Simulation summary

- HfSiO4 (hafnium silicate) (space group Cmcm): DFT (r2SCAN) shear modulus 72 GPa, modulus of elasticity 180 GPa; vs measured: HfSiO4 (I41/amd): Young's modulus 297 GPa (powder, nanoindentation)